Within DFT-r2SCAN, AuCu2 (I4_1/amd, No. 141) is found to have a calculated electronic band gap of 0.00 eV.
Within DFT-r2SCAN, ordered Mg0.2Zn0.8O (I4/mmm, No. 139) is found to have a calculated electronic band gap of 1.91 eV. Experiment gives Mg0.2Zn0.8O (wurtzite, P63mc) a band gap of 3.58 eV (film, 300 K, UV-Vis transmittance and reflectance).
ScClI2 (C2/m, No. 12) was studied in HSE06+D3, where its calculated electronic band gap equals 3.28 eV.
Li2Mg2BiAs (P-4m2, No. 115) was studied in DFT-HSE06, where its calculated electronic band gap equals 1.10 eV.